Simulation summary

| crystal | space group | case | observed | functional | volume [Å³/atom] |
|---|---|---|---|---|---|
| tetragonal La$_5$CoSn | P4/mmm, No. 123 | -1.2% equibiaxial strain in (001) | - | revTPSS | 28.2 |
| Pd12In3Sn | P4/mmm | - | - | HSEsol | 15.5 |
| hexagonal HfPd$_2$Al | P6$_3$/mmc, No. 194 | - | - | DFT-r2SCAN | 16.8 |
| tetragonal Hf$_6$VCrMn$_8$ | I4/mmm, No. 139 | - | - | PET-OMat-S (machine-learned potential) | 14.9 |
| epsilon-In$_2$S$_3$ | - | -1% [11$\bar{2}$0] uniaxial strain | unstrained In2S3 (R-3c): volume = 21.83 Å³/atom (diffraction) | DFT-HSE06 | 22.1 |
| rhombohedral In$_2$Ga$_5$PSb$_6$ | R3m, No. 160 | +1.2% [0001] uniaxial strain | - | DFT-r2SCAN | 29.6 |
| rhombohedral ordered Rb$_{0.75}$K$_{0.25}$InBiH | R3m, No. 160 | - | - | DFT-PBEsol | 30.7 |
| trigonal Ru$_5$Ni$_2$Sn$_4$ | P3m1, No. 156 | - | - | PET-OMat-S (machine-learned potential) | 16.4 |